Computed values

## hexagonal Mg7Sb [P-6m2]
HSE06 hybrid DFT results
V/N: 22.9 A^3/atom

## rhombohedral Ti2GeC [R3m]
HSE06 hybrid DFT results
V/N: 13.2 A^3/atom

## alpha-PbO [P4/nmm], -1.5% uniaxial strain along [001]
rev-vdW-DF2 results
V/N: 20.3 A^3/atom
lab value: unstrained PbO (P4/nmm): volume 19.65 Å³/atom (30 K, diffraction)

## tetragonal MnFe2Co3 [P4/mmm], +1.2% equibiaxial strain in (110)
r2SCAN+rVV10 results
V/N: 11.6 A^3/atom

## triclinic V2O5 [P-1], 6 GPa
DFT-LDA results
V/N: 11.1 A^3/atom
lab value: V2O5 (Pmmn) at ambient pressure: volume 12.65 Å³/atom (diffraction)

## trigonal VMn3Sn2C2 [P3m1]
optPBE-vdW results
V/N: 13.1 A^3/atom

## orthorhombic ScAuC2 [Amm2]
TM results
V/N: 13.4 A^3/atom

## cubic Sr4Al6O12Te [I-43m]
r2SCAN meta-GGA results
V/N: 18.0 A^3/atom

## orthorhombic KVBr5Cl [Imm2]
r2SCAN meta-GGA results
V/N: 32.2 A^3/atom

## orthorhombic tridymite (SiO2) [C2221], +1% equibiaxial strain in (001)
r2SCAN meta-GGA results
V/N: 15.2 A^3/atom
lab value: unstrained SiO2 (C2221): volume 15.08 Å³/atom (diffraction)

## LaPt2PdSi2 [P-3m1]
r2SCAN+SOC results
V/N: 18.0 A^3/atom

## tetragonal ScAu2Sn [I4/mmm]
r2SCAN+SOC results
V/N: 19.5 A^3/atom

## tetragonal RuAl3 [P42/mnm]
DFT (PBEsol) results
V/N: 17.2 A^3/atom

## orthorhombic RuSi [Cmcm]
r2SCAN meta-GGA results
V/N: 14.7 A^3/atom

## rhombohedral MgHgIrCu3 [R3m]
BEEF-vdW results
V/N: 15.7 A^3/atom

## hexagonal Mo2AuC [P63/mmc]
HSE06 hybrid DFT results
V/N: 13.8 A^3/atom

## tetragonal BaMgIn3 [I-4m2]
OFR2 results
V/N: 28.5 A^3/atom

## rhombohedral Ti6WO12 [R-3]
DFT (PBEsol) results
V/N: 10.2 A^3/atom

## SiGeN2O [P1], +1.5% biaxial strain in the (001) plane
DFT (PBEsol) results
V/N: 12.6 A^3/atom

## CsCl-type NiAl, -1% [110] uniaxial strain
r2SCAN meta-GGA results
V/N: 11.7 A^3/atom
lab value: unstrained NiAl (Pm-3m): volume 11.96 Å³/atom (diffraction)

## 1T-TaSe2 [P-3m1], +1% [1-100] uniaxial strain
rVV10 results
V/N: 22.9 A^3/atom
lab value: unstrained TaSe2 (P63/mmc): volume 21.75 Å³/atom (diffraction)

## hexagonal Y3CuIn2Al3 [P-62m]
SCAN results
V/N: 21.5 A^3/atom

## orthorhombic Ba2SrO3 [Cmcm], 1.5 GPa
DFT (PBEsol) results
V/N: 18.4 A^3/atom

## CaAl2TiO6 [R3]
MS-PBEl results
V/N: 10.1 A^3/atom

## triclinic HfTa2Nb2 [P-1]
r2SCAN meta-GGA results
V/N: 18.8 A^3/atom

## cubic Fe3GaN [Pm-3m]
DFT-LDA results
V/N: 9.7 A^3/atom

## trigonal PbRuTeO6 [P312], -2% equibiaxial strain in (0001)
DFT (PBEsol) results
V/N: 13.9 A^3/atom

## rhombohedral RuAlCl6 [R-3m]
optPBE-vdW results
remark: not the ground state
V/N: 30.1 A^3/atom

## post-perovskite MgGeO3 [Cmcm], +2% equibiaxial strain in (010)
DFT (PBEsol) results
V/N: 9.5 A^3/atom
lab value: unstrained MgGeO3 (C2/c): volume 10.88 Å³/atom (293 K, diffraction)

## Li3SbSe3S [Cm]
r2SCAN meta-GGA results
V/N: 24.4 A^3/atom

## orthorhombic YAgSSe [Cmm2], +0.75% [010] uniaxial strain
DFT (PBEsol) results
V/N: 22.2 A^3/atom

## orthorhombic TaPd2 [Cmcm]
HSE06 hybrid DFT results
remark: doubtful
V/N: 15.7 A^3/atom
lab value: TaPd2 (Immm): volume 15.36 Å³/atom (diffraction)